| Formula | Space group | Case | Method | Remark | Result | experiment |
|---|---|---|---|---|---|---|
| MgSc2Zn | P4mm | - | vdW-DF2 | - | density of states within about 0.2 eV of the Fermi level 1.230 states/eV per atom; mean Fermi velocity 2.705 10⁵ m/s | - |
| monoclinic ZrSnSe$_4$ | P2/m | - | r2SCAN+D3(BJ)-ATM | - | density of states within about 0.4 eV of the Fermi level 0.231 states/eV per atom; energy of mixing from SnSe2 and ZrSe2 in the R-3m structure 59.52 meV/atom | - |
| rhombohedral In$_2$S$_3$ (diindium trisulfide) | R$\bar{3}$c | -3% (11$\bar{2}$0) biaxial strain | r²SCAN | - | energy relative to the unstrained cell 15.67 meV/atom; mean in-plane stress, positive in tension -3.869 GPa | - |
| tetragonal BaScSiF | P4/nmm | -0.75% (100) biaxial strain | MACE-MPA-0 (machine-learned potential) | - | volume 25.1 Å³ per atom | - |
| tetragonal Ta$_2$W$_3$IrAl$_2$ | P4mm | - | r²SCAN | - | formation energy -0.15 eV per atom | - |
| 3R delafossite YCuO$_2$ | - | - | r²SCAN | - | lowest optical phonon at the zone centre (negative if imaginary) 125.7 cm⁻¹; mean lattice thermal conductivity at 300 K 22.85 W/(m K); lattice thermal conductivity across the c axis at 300 K 20.26 W/(m K); lattice thermal conductivity along the c axis at 300 K 28.01 W/(m K); mean lattice thermal conductivity at 300 K with a single isotope of each element 23.29 W/(m K) | - |
| orthorhombic Al$_2$NP | Pmn2$_1$ | - | PET-OMAD-S (machine-learned potential) | - | bulk modulus 117 GPa | - |
| monoclinic In$_3$GaP$_3$As | Pm | -0.75% (001) biaxial strain | HSE | - | lowest optical phonon at the zone centre (negative if imaginary) 59.10 cm⁻¹ | - |
| cubic BaLa$_2$S$_4$ | Fd$\bar{3}$m | - | r2SCAN+D4 | - | hole mass (harmonic mean over directions) 1.047 m_e | - |
| MoO2I2 | C2/c | at 4 GPa | OFR2 | - | calculated band gap 0.00 eV | - |
| rhombohedral In$_4$Al$_3$P$_4$Sb$_3$ | R3m | - | PET-MAD-S 1.6 (machine-learned potential) | - | volume 27.1 Å³ per atom | - |
| tetragonal NiSi$_2$ (nickel disilicide) | P4/mmm | - | r²SCAN | - | lowest optical phonon at the zone centre (negative if imaginary) 194.6 cm⁻¹ | - |
| orthorhombic CsAlTe$_2$ | Ama2 | - | GGA-PBEsol | - | mean electron effective mass 0.62 electron masses | - |
| cubic LiScC | F$\bar{4}$3m | - | TASK | - | mean electron effective mass 0.85 electron masses | - |
| rhombohedral In$_3$Al$_4$P$_7$ | R3m | - | PET-OMat-S (machine-learned potential) | - | volume 23.1 Å³ per atom | - |
| tetragonal TiVGe | I4/mmm | - | SevenNet-0 (machine-learned potential) | - | shear modulus (Hill average) 30.99 GPa; Young's modulus (Hill average) 86.40 GPa; energy relative to the P4/nmm structure 13.03 meV/atom; Poisson's ratio (Hill average) 0.394 | - |
| monoclinic VSn$_3$Se$_8$ | P2/m | - | rVV10 | - | bulk modulus 38 GPa | - |
| rhombohedral Cd$_4$HgSeTe$_4$ | R3m | - | r²SCAN | - | hole mass (harmonic mean over directions) 0.132 m_e | - |
| enargite-type copper(I) tetrathiophosphate | - | - | r2SCAN+D3(BJ) | - | static dielectric constant 9.8 | - |
| triclinic TiMo$_5$ | P$\bar{1}$ | - | rev-vdW-DF2 | - | density of states within about 0.4 eV of the Fermi level 0.605 states/eV per atom | - |
| orthorhombic VIn$_3$O$_4$Cl$_4$ | Fmm2 | - | BEEF-vdW | - | calculated band gap 0.44 eV | - |
| Sr2Ag6AlGa3 | P-6m2 | - | GGA-PBEsol | - | bulk modulus 73 GPa | - |
| tetragonal Ga$_4$AlSb$_4$As | I$\bar{4}$m2 | - | HISS+SOC | doubtful | mean electron effective mass 0.08 electron masses | - |
| cubic BN (boron nitride) | F$\bar{4}$3m | - | SCAN | - | volume 5.9 Å³ per atom | volume = 5.91 Å³/atom (diffraction) |